compound & symmetry & case & experiment & method & remark & result \\
\hline
CaCuSb & P6$_3$/mmc, hexagonal & cell parameters taken from CaCuAs & - & r²SCAN & - & density of states within about 0.2 eV of the Fermi energy 0.197 states/eV per atom \\
calcium iron arsenide & P$\bar{3}$m1, trigonal & - & CaFe2As2 (orthorhombic low-temperature phase, Fmmm): ordered moment = 0.8 μB (single crystal, for Fe, neutron diffraction) & SCAN & not the ground state & density of states within about 0.2 eV of the Fermi energy 0.536 states/eV per atom; spin polarization near the Fermi level -14.72 %; maximum atom-resolved spin moment 2.949 μB \\
Tl$_2$Au$_2$Se$_3$S & Amm2, orthorhombic & - & - & PBEsol & - & density of states within about 0.2 eV of the Fermi energy 0.115 states/eV per atom \\
Sr$_2$Au$_2$GeSi & P4mm, tetragonal & cell parameters taken from Sr$_2$Rh$_2$GeSi & - & HISS & - & density of states within about 0.2 eV of the Fermi energy 0.333 states/eV per atom \\
AuBPAs & Pmm2, orthorhombic & - & - & rev-vdW-DF2 & - & density of states within about 0.2 eV of the Fermi energy 0.202 states/eV per atom; ⟨v$_F$⟩ 7.141 10⁵ m/s \\
TaZrC & P31m & - & - & HSE06 & - & density of states within about 0.2 eV of the Fermi energy 0.476 states/eV per atom \\
Zr$_2$Zn$_3$Ge & Pmm2, orthorhombic & - & - & r²SCAN & - & density of states within about 0.2 eV of the Fermi energy 0.402 states/eV per atom \\
LaYSiSe & R3m, rhombohedral & - & - & HSE06 & - & density of states within about 0.2 eV of the Fermi energy 0.150 states/eV per atom \\
Ag$_2$NiO$_2$ & R$\bar{3}$m, rhombohedral & - & - & HSE06 & doubtful: it relaxed to a cell whose proportions differ from the given one's by over 8% & density of states within about 0.2 eV of the Fermi energy 0.217 states/eV per atom; spin polarization near the Fermi level 60.70 %; maximum atom-resolved spin moment 1.433 μB \\
Mg$_2$AuIn & Fm$\bar{3}$m, cubic & - & - & r²SCAN & - & density of states within about 0.2 eV of the Fermi energy 0.303 states/eV per atom; unscreened plasma energy averaged over polarisation directions 8.599 eV; (ρλ)_avg over directions 9.158 10⁻¹⁶ Ω m² \\
Ca$_2$Cu$_3$Sn & R$\bar{3}$m, rhombohedral & cell parameters taken from Ca$_2$Pt$_3$Sn & - & r²SCAN & - & density of states within about 0.2 eV of the Fermi energy 0.415 states/eV per atom; unscreened plasma energy averaged over polarisation directions 4.826 eV; basal-plane Drude plasma energy ħω_p 4.278 eV; Drude plasma energy ħω_p along the c axis 5.769 eV; (ρλ)_avg over directions 15.93 10⁻¹⁶ Ω m²; ab-plane ρ × λ 19.36 10⁻¹⁶ Ω m² \\
Si$_2$GeSn & P3m1, trigonal & under biaxial strain of -3% in the (10$\bar{1}$0) plane & - & r²SCAN & - & density of states within about 0.2 eV of the Fermi energy 0.107 states/eV per atom; elastic strain energy 23.25 meV per atom; mean in-plane normal stress in the tension-positive convention -5.278 GPa \\
TaNiGa & I4mm & - & - & LDA & - & density of states within about 0.2 eV of the Fermi energy 0.505 states/eV per atom; ⟨v$_F$⟩ 4.831 10⁵ m/s \\
Ti$_2$VSi$_3$ & Amm2, orthorhombic & under biaxial strain of +0.8% in the (100) plane & - & LDA & - & density of states within about 0.2 eV of the Fermi energy 0.683 states/eV per atom \\
IrPt$_3$ & P4/mmm, tetragonal & - & - & PBEsol+SOC & - & density of states within about 0.2 eV of the Fermi energy 1.547 states/eV per atom \\
Hf$_3$VN$_4$ & Pmmm, orthorhombic & cell parameters taken from Hf$_3$TiN$_4$ & - & PBEsol & - & density of states within about 0.2 eV of the Fermi energy 0.422 states/eV per atom; spin polarization near the Fermi level 16.20 %; maximum atom-resolved spin moment 1.094 μB \\
W4CuAl5 & P4/mmm & - & - & optB88-vdW & - & density of states within about 0.2 eV of the Fermi energy 0.601 states/eV per atom \\
YAuZnAl$_2$ & I4mm, tetragonal & - & - & r²SCAN & - & density of states within about 0.2 eV of the Fermi energy 0.347 states/eV per atom \\
FeAg2Cu & P4/mmm & - & - & r²SCAN & - & density of states within about 0.2 eV of the Fermi energy 0.535 states/eV per atom; ⟨v$_F$⟩ 5.933 10⁵ m/s; spin polarization near the Fermi level -49.55 %; maximum atom-resolved spin moment 3.203 μB \\
GeAs$_2$STe$_3$ & R3m, rhombohedral & cell parameters taken from GeSb$_2$STe$_3$ & - & LDA & - & density of states within about 0.2 eV of the Fermi energy 0.069 states/eV per atom \\
RhPtZnIn & Pmmm, orthorhombic & - & - & AM05 & - & density of states within about 0.2 eV of the Fermi energy 0.261 states/eV per atom; ⟨v$_F$⟩ 6.241 10⁵ m/s; unscreened plasma energy averaged over polarisation directions 4.872 eV; (ρλ)_avg over directions 16.80 10⁻¹⁶ Ω m² \\
HfPdCuGa & F$\bar{4}$3m, cubic & - & - & HISS & - & density of states within about 0.2 eV of the Fermi energy 0.234 states/eV per atom; ⟨v$_F$⟩ 6.663 10⁵ m/s \\
RhCu$_5$ & Cmmm, orthorhombic & +5.4% shear, axes [100] and [001] & - & LDA & - & density of states within about 0.2 eV of the Fermi energy 0.470 states/eV per atom \\
HfRePtSe$_6$ & P3m1, trigonal & cell parameters taken from HfZrPtSe$_6$ & - & mBEEF & - & density of states within about 0.2 eV of the Fermi energy 0.233 states/eV per atom; spin polarization near the Fermi level -5.73 %; maximum atom-resolved spin moment 2.360 μB \\